| compound | space group | case | theory | remark | result | experiment |
|---|---|---|---|---|---|---|
| VZn2 | I4/mmm | - | r2SCAN | - | convex hull distance ΔE_hull 1 meV per atom | - |
| WMo₂Br₁₂ | P-31m | - | r2SCAN + SOC | - | magnetic anisotropy energy density 0.022 MJ/m³; magnetic anisotropy energy (MAE) 0.030 meV per magnetic atom | - |
| CaIrGaAl | Cmc2₁ | - | r2SCAN | - | electric field gradient Vzz at Ir 14.7 ×10²¹ V/m²; Ir-site field-gradient asymmetry parameter 0.12 | - |
| LaMgAuSi₂ | I-4m2 | Au-197 Mossbauer data | r2SCAN | - | quadrupole splitting (QS) at the Au site -0.34 mm/s; electric field gradient Vzz at Au -3.17 ×10²¹ V/m²; Au-site field-gradient asymmetry parameter 0.00 | - |
| rhombohedral cuprous ferrite | - | - | HSE06 | - | a-axis length 3.038 Å; unit-cell edge length c 17.174 Å | a = 3.04, c = 17.17 Å (3-layer polytype, powder) |
| AgCu₂PSe₄ | I-42m | point defect Hᵢ | HSE06 | - | E(+/-) - E_VBM 0.67 eV; E_CBM - E(+/-) 0.58 eV | - |
| NpN | Fm-3m | - | r2SCAN | - | nearest-neighbour bond length d(Np–N) 2.49 Å | - |
| CaIn4Sn | Cmcm | - | r2SCAN | - | convex hull distance ΔE_hull 64 meV per atom | - |
| Sr₀.₃₁₂Ba₂.₆₈₈GeO | Pnma | randomly mixed alloy | HSE06 | - | theoretical bandgap 0.58 eV | - |
| Fm-3m Co2FeAl(110) on Fd-3m Mg2GeO4(110) | - | - | r2SCAN+rVV10 | - | interface dipole 0.07 eV | - |
| IrZn6 | Cmmm | 193Ir Mössbauer spectrum | r2SCAN | - | quadrupole splitting (QS) at the Ir site 2.36 mm/s; electric field gradient Vzz at Ir 15.1 ×10²¹ V/m²; Ir-site field-gradient asymmetry parameter 0.25 | - |
| Cs₃(B₁₂H₁₂)Cl | R-3m | at 300 K | r2SCAN | - | a-axis lattice thermal conductivity of a single 100 nm grain 0.42 W/(m·K); κL along b in a single 100 nm grain 0.42 W/(m·K); κL along c in a single 100 nm grain 0.45 W/(m·K) | - |
| PdIn₈Sn₂ | C2/m | - | r2SCAN | - | convex hull distance ΔE_hull 64 meV per atom | - |
| TiTa₂Ir₉ | P4/mmm | - | r2SCAN | - | electric field gradient Vzz at Ta -0.70 ×10²¹ V/m² | - |
| Cd2GeSiAs4 | I-4 | - | r2SCAN+rVV10 and r2SCAN | - | m* (hole polaron) 0.18 m_e | - |
| Cu2HfTe3 | C2/m | - | GW (G0W0@HSE06) | - | theoretical min. direct gap 0.92 eV; theoretical band gap with SOC 0.64 eV; theoretical min. direct gap (incl. SOC) 0.84 eV | - |
| film of Pn-3m SiC₂N₄ (110) on P-43m Cu₃VSe₄ (110) | - | - | r2SCAN+rVV10 | - | minimum distance across the interface d_min 1.94 Å | - |
| C₄H₄CdN₁₀ | Pbcn | at 300 K | r2SCAN+rVV10 | - | a-axis lattice thermal conductivity 1.9 W/(m·K); lattice thermal conductivity along [010] 2.0 W/(m·K); κ_lat (c axis) 2.7 W/(m·K) | - |
| NaLa(CO₃)₂ | Pmc2₁ | at 300 K | r2SCAN | - | lattice thermal conductivity κL 2.0 W/(m·K); isotopically pure lattice thermal conductivity 2.0 W/(m·K); phonon thermal conductivity for a grain size of 100 nm 1.7 W/(m·K); phononic thermal diffusivity 0.89 mm²/s; anharmonic linewidth/frequency (heat-capacity-weighted, %) 2.9 | - |
| MoPd₂Au₂ | P-3m1 | - | r2SCAN | - | electric field gradient Vzz at Au 10.7 ×10²¹ V/m²; Au-site field-gradient asymmetry parameter 0.00; Au NQCC (absolute value) 141 MHz; highest ν_NQR(Au) 70.5 MHz | - |
| PtAl4Ge | P4/mmm | - | r2SCAN | - | electric field gradient Vzz at Pt 7.90 ×10²¹ V/m²; Pt-site field-gradient asymmetry parameter 0.00 | - |
| chalcopyrite silver aluminum selenide | - | point defect Mn_Al, in the growth that favours it most | r2SCAN with HSE06 band edges | further charges may be stable | ΔEf(q = 0) with the Fermi energy at the VBM 0.52 eV; ΔEf(q = -1) with the Fermi energy at the VBM 1.35 eV | - |
| Ba2PtZrO6 | Fm-3m | Tb on Pt's site, in the growth that favours it most | r2SCAN with HSE06 band edges | further charges may be stable | energy of defect formation with the Fermi level at the gap centre 0.49 eV | - |
| Sr₂Bi₂O₂S₃ | C2/m | point defect F_S, site 4i at 0.37 0 0.29, in the growth that favours it most | r2SCAN with HSE06 band edges | further charges may be stable | ΔEf(q = +1) with the Fermi energy at the VBM 0.18 eV | - |